{"formula": "TaSi2N4", "sg": "P63/mmc, #194", "case": "no spin", "xc": "r2SCAN meta-GGA", "calculated density [g/cm3]": 6.45, "atomisation energy per atom [eV per atom]": 6.38, "electronic DOS g(EF) [per eV per atom]": 0.308}
{"formula": "Ni3Zr2Si4", "sg": "Cmce, #64", "xc": "r2SCAN meta-GGA", "mean formation energy of a set of vacancies [eV]": 1.67}
{"formula": "MnCo7", "sg": "Fm-3m", "case": "(100) surface, slab: large", "xc": "RPBE", "ΔE_O (RPBE) [eV]": -0.43}
{"formula": "Mo2NbCuSe6", "sg": "P2/m, #10", "xc": "r²SCAN+rVV10", "mean atomic volume [Å³/atom]": 19.7}
{"formula": "Hf9Pd4Au", "sg": "P4/mmm", "case": "(107) surface", "xc": "r2SCAN meta-GGA", "electron work function [eV]": 4.02}
{"formula": "Pt3Ni5O12", "sg": "P1, #1", "xc": "r2SCAN meta-GGA", "mean atomic volume [Å³/atom]": 9.7}
{"formula": "GaBa3N3", "sg": "C2/m, #12", "xc": "r2SCAN meta-GGA", "calculated bandgap energy [eV]": 1.29}
{"formula": "GaInIrNiAc", "sg": "P4/nmm, #129", "xc": "r2SCAN meta-GGA", "B0 [GPa]": 106}
{"formula": "MnCeSi", "sg": "P4/nmm, #129", "xc": "r2SCAN meta-GGA", "B0 [GPa]": 62}
{"formula": "MoBaO2F4", "sg": "P1, #1", "xc": "r2SCAN meta-GGA", "mean atomic volume [Å³/atom]": 14.6}
{"formula": "Zr3Y2N4", "sg": "R-3m, #166", "xc": "r2SCAN meta-GGA", "ΔHf [eV per atom]": -1.68}
{"formula": "IrRhGe2", "sg": "Pmn21, #31", "xc": "r2SCAN meta-GGA", "calculated density [g/cm3]": 11.88, "signed distance to the hull of all other phases (positive above) [meV per atom]": -4, "atomisation energy per atom [eV per atom]": 5.54, "electronic DOS g(EF) [per eV per atom]": 0.48}
{"formula": "Ti8Cu2Se16I", "sg": "R3m, #160", "xc": "r²SCAN+rVV10", "calculated density [g/cm3]": 4.62, "signed distance to the hull of all other phases (positive above) [meV per atom]": 53, "atomisation energy per atom [eV per atom]": 4.54, "electronic DOS g(EF) [per eV per atom]": 0.34}
{"formula": "NiRhAl2", "sg": "Fm-3m", "xc": "r²SCAN+rVV10", "mean atomic volume [Å³/atom]": 12.5}
{"formula": "cubic double perovskite AlSr2SbO6", "xc": "r²SCAN+rVV10", "mean atomic volume [Å³/atom]": 11.6}
{"formula": "Sn5MgBiLi5O16 (110)", "sg": "C2221, #20", "case": "on: anion", "xc": "r2SCAN meta-GGA", "ΔE_H* (anion site) [eV]": -1.67}
{"formula": "RhSc3O6", "sg": "R-3, #148", "case": "ion: Cu, by: interstitial, directions: 1", "xc": "r²SCAN (on a learned potential's structures, which DFT didn't relax again where its forces were small, with any size correction from that potential's own relaxations)", "lowest energy barrier for long-range migration of interstitial Cu [eV]": 1.12}
{"formula": "Zn6Cu12Ge5TeSe24", "sg": "C2, #5", "case": "temperature: 300", "xc": "Boltzmann equation in PET-MAD, on a structure that the potential relaxed and DFT didn't", "relative contribution of four-phonon processes to the scattering of heat-carrying modes at 300 K, from the Boltzmann transport equation with a machine-learned potential [%]": 12.8, "phonon MFP at 50% of cumulative κL at 300 K from the Boltzmann transport equation with an MLIP [nm]": 62.0, "a-axis lattice thermal conductivity at 300 K (BTE, machine-learned potential) [W/m-K]": 2.01, "κL along b at 300 K (BTE, MLIP) [W/m-K]": 1.59, "phonon thermal conductivity along the c axis at 300 K from the BTE with an ML potential [W/m-K]": 1.93}
{"formula": "ReTaO6 (0001)", "sg": "R3, #146", "xc": "r2SCAN meta-GGA", "remark": "may be polar", "γ_surf [J/m^2]": 1.09}
{"formula": "orthorhombic CaH2", "experiment": "volume 12.23 Å³/atom (293 K, diffraction)", "xc": "r2SCAN meta-GGA", "mean atomic volume [Å³/atom]": 11.8}
{"formula": "InCd8Au2La", "sg": "I41/amd, #141", "xc": "r2SCAN meta-GGA", "calculated density [g/cm3]": 9.79, "signed distance to the hull of all other phases (positive above) [meV per atom]": 23, "atomisation energy per atom [eV per atom]": 2.09, "electronic DOS g(EF) [per eV per atom]": 0.23}
{"formula": "Mg2Pt2SnO10H4", "sg": "R-3, #148", "xc": "r2SCAN meta-GGA", "elastic shear modulus [GPa]": 27, "Young modulus [GPa]": 69}
{"formula": "Sn2Sr5P6 (100)", "sg": "Pbam, #55", "xc": "r2SCAN meta-GGA", "remark": "may be polar", "γ_surf [J/m^2]": 0.70}
{"formula": "Ti2C", "sg": "I41/amd, #141", "xc": "r2SCAN meta-GGA", "ΔHf [eV per atom]": -0.70}
{"formula": "Y3BO6 (110)", "sg": "Cmc21, #36", "xc": "r2SCAN meta-GGA", "γ_surf [J/m^2]": 1.42}
{"formula": "CsSb2O8P", "sg": "C2/m, #12", "xc": "r2SCAN meta-GGA", "ΔHf [eV per atom]": -1.93}
{"formula": "Al2Se3", "sg": "Cc, #9", "xc": "r2SCAN meta-GGA", "magnetic moment per atom [Bohr magnetons per atom]": 0.00}
{"formula": "AlRhF6", "sg": "Fm-3m", "case": "(211) surface", "xc": "r2SCAN meta-GGA", "γ_surf [J/m^2]": 1.16}
{"formula": "ZnSCl2", "sg": "C2, #5", "xc": "r2SCAN meta-GGA", "mean atomic volume [Å³/atom]": 30.4}
{"formula": "Li6ZnGeSi2Te2Se8", "sg": "C2", "xc": "derived from HSE06, and from the study of doping limits (r²SCAN+rVV10, against HSE06's band edges)", "energy difference between the n-type and p-type doping limits [eV]": 0.66}
{"formula": "PbZnZr (21-30)", "sg": "P63/mmc, #194", "xc": "r2SCAN meta-GGA", "electron work function [eV]": 4.11}
{"formula": "AlNb3Zr2GeSi2 (101)", "sg": "Pnma, #62", "xc": "r2SCAN meta-GGA", "r2SCAN E_ads(CH4, molecular) [eV]": -0.32}